Q: What does DFT (PBEsol) give for HfZrN (P3m1)?
A: The volume is 15.6 Å³/atom.

Task: estimate the r²SCAN+rVV10 result for Li₂BaSn intermetallic (Pmmn).
Answer: volume 28.0 Å³/atom

Task: estimate the DFT (r2SCAN) result for Mo₂WTe₂O₁₅ (R3c).
Answer: volume 12.2 Å³/atom

Q: What does DFT (r2SCAN) give for NaTaB₂O₆ (R3̄)?
A: The volume is 10.9 Å³/atom.

Task: estimate the DFT (r2SCAN) result for K₂HfB₂O₆ (P2₁/m).
Answer: volume 13.8 Å³/atom

Q: What does r²SCAN+rVV10 give for Hg2Ta2O7 (Fd-3m)?
A: The volume is 13.0 Å³/atom.

Task: estimate the DFT (r2SCAN) result for the manganese ruthenium phosphide MnRu₂P (Fm3̄m).
Answer: volume 12.6 Å³/atom

Measurements on ZrZn (Pm-3m) find a volume of 18.56 Å³/atom (diffraction).
Q: What does DFT (r2SCAN) give for ZrZn (Pm-3m)?
A: The volume is 18.4 Å³/atom.